HSE06+D3(BJ) predicts that PtNiSe4 (C2/m) (on the lattice of PtNiS4) has a calculated bandgap energy of 0.00 eV. v2-sregTM predicts that wurtzite-kesterite Ag<sub>2</sub>ZnSiS<sub>4</sub> has a calculated bandgap energy of 1.95 eV. In experiments on it, the optical gap is 3.28 eV (at an unstated temperature, by diffuse reflectance spectroscopy). DD-RSH-CAM predicts that LaCdAsO (No. 129) has a calculated bandgap energy of 1.95 eV. BLYP predicts that ZnAl<sub>4</sub>Si (No. 141) has a calculated bandgap energy of 0.00 eV. hybrid DFT (HSE06) predicts that SrCaIr2Fe2Si4 (C222) (on the lattice of SrCaIr2Fe2Ge4) has a calculated bandgap energy of 0.00 eV. DFT (r2SCAN) predicts that Y<sub>3</sub>Au<sub>2</sub>CuAl<sub>3</sub> (No. 189) has a calculated bandgap energy of 0.00 eV. HSEsol predicts that InNiSn (F-43m) has a calculated bandgap energy of 0.00 eV. DFT (PBEsol) gives Nb<sub>2</sub>TiSiC<sub>4</sub> (No. 156) a calculated bandgap energy of 0.00 eV.